According to SevenNet-0 (machine-learned potential), Al$_3$Ta$_3$C$_5$ (P6$_3$/mmc) has a cell volume per atom of 11.5 Å³ per atom. When unstrained VTe2 (C2/m) is measured, the volume is 24.47 Å³/atom (diffraction). According to PBE+D3(BJ), 1T-VTe$_2$ (P-3m1) ([0001] axis strained uniaxially by +3%) has a cell volume per atom of 23.7 Å³ per atom. According to DFT-LDA, RuAlLa$_2$O$_6$ (P4/mmm) (pressure: 1.5 GPa) has a cell volume per atom of 11.1 Å³ per atom. At the PBE+D3(BJ) level, WReS4 (P-6m2) shows a cell volume per atom of 17.1 Å³ per atom. Measurements on unstrained H2CdO2 (Cm) find a volume of 9.85 Å³/atom (diffraction). At the DFT-LDA level, brucite-type H$_2$CdO$_2$ ([0001] axis strained uniaxially by -1%) shows a cell volume per atom of 9.0 Å³ per atom. At the GGA-PBEsol level, Cs2AuAsCl6 (Fm-3m) shows a cell volume per atom of 27.3 Å³ per atom. At the MACE-MPA-0 (machine-learned potential) level, In5As3Sb2 (I-4m2) (-2.4% biaxial strain in the (001) plane) shows a cell volume per atom of 31.6 Å³ per atom. At the optB88-vdW level, Al$_2$CuRh (Fm-3m) shows a cell volume per atom of 13.5 Å³ per atom. At the GGA-PBE level, Ga2AsBi (P-4m2) shows a cell volume per atom of 28.4 Å³ per atom. According to MACE-MPA-0 (machine-learned potential), ordered Ni$_2$Ge$_{0.25}$Si$_{0.75}$ (Imm2) (pressure: 2 GPa) has a cell volume per atom of 11.1 Å³ per atom. Experimentally, unstrained V5B2Si (I4/mcm) has a volume of 11.38 Å³/atom (diffraction). According to PET-OMAD-S (machine-learned potential), V$_5$B$_2$Si (I4/mcm) ([110] axis strained uniaxially by -2%) has a cell volume per atom of 10.8 Å³ per atom. At the PET-OMAD-S (machine-learned potential) level, Al$_7$P$_2$As$_5$ (R3m) shows a cell volume per atom of 22.2 Å³ per atom. According to SevenNet-0 (machine-learned potential), NaLaZr2O6 (P4/mmm) has a cell volume per atom of 14.4 Å³ per atom. According to GGA-PBEsol, InAl$_2$Ga$_3$Sb$_6$ (Cm) ([100] axis strained uniaxially by +0.8%) has a cell volume per atom of 23.6 Å³ per atom. At the GGA-PBEsol level, TiSiGe (C2/m) ((001) plane strained biaxially by +2.4%) shows a cell volume per atom of 15.4 Å³ per atom. According to GGA-PBEsol, Al$_2$GaInP$_4$ (Pmm2) has a cell volume per atom of 21.5 Å³ per atom.